Calculated properties

## MnPtO₄ (I4₁md), transition: Néel
r2SCAN fit to orders results
Curie–Weiss temperature ΘCW from exchange parameters fitted to magnetic orderings: -189 K

## SrHgO₂ (C2/c), gap: HSE06, wavelength: 589, thickness: 500
r2SCAN with independent particles and HSE06's gap, at long wavelengths results
independent-particle refractive index in the long-wavelength limit: 1.94
static birefringence Δn (IPA): 0.244

## orthorhombic CsPbBr₃ (Pnma)
DFT-r2SCAN results
volume: 40.5 Å^3/atom
expt.: volume 39.83 Å³/atom (diffraction)

## Mg₃NiO₄ (Pm3̄m), double counting: following, kelvin: 600
PBEsol+DMFT at 600 K, paramagnetic results
PM-state E_gap (DMFT): 5.0 eV
largest dynamically screened local magnetic moment along a single axis in the paramagnetic phase (DMFT): 1.9 Bohr magnetons
largest equal-time local moment along one axis in DMFT: 1.91 Bohr magnetons

## Rb₂CuTaS₄ (Fddd)
DFT-r2SCAN results
calculated energy band gap: 2.22 eV

## TbAs (Fm-3m)
DFT-PBE results
formation enthalpy: -1.55 eV per atom
expt.: formation enthalpy -75 kcal/mol (NaCl structure)

## LuO(OH) (P2₁/m)
r2SCANh results
calculated energy band gap: 5.36 eV

## Na₃Ni₂CoO₆ (C2/m)
r2SCAN+U results
volume: 9.8 Å^3/atom

## Ge₅F₁₂ (P2₁/c)
r2SCAN+rVV10 results
shear modulus μ: 15 GPa
tensile modulus: 37 GPa

## CsCoPdF5 (Imma)
r2SCAN+rVV10 results
formation enthalpy: -2.21 eV per atom

## SrPdSnGe₂ (I4mm)
DFT-r2SCAN results
formation enthalpy: -0.54 eV per atom

## MgHf (Pm3̄m)
DFT-r2SCAN results
crystal density: 8.01 g cm⁻³
energy above the convex hull of competing phases: 207 meV/atom
crystal binding energy relative to isolated atoms: 3.83 eV per atom
density of states at the Fermi level: 0.56 per eV per atom

## LiLaP₂ (P2₁/m)
DFT-r2SCAN results
volume: 20.3 Å^3/atom

## Cu₂BeSiS₄ (I4̄2m)
DFT-HSE06 results
calculated direct gap Eg^dir: 2.90 eV
crystal density: 3.61 g cm⁻³

## CsCl-type CsAu (Pm3̄m)
DFT-PBE results
volume: 41.8 Å^3/atom
expt.: volume 38.71 Å³/atom (diffraction)

## MnMoO₄ (I4₁/a)
DFT-HSE06 results
net spin moment: 0.00 μB/atom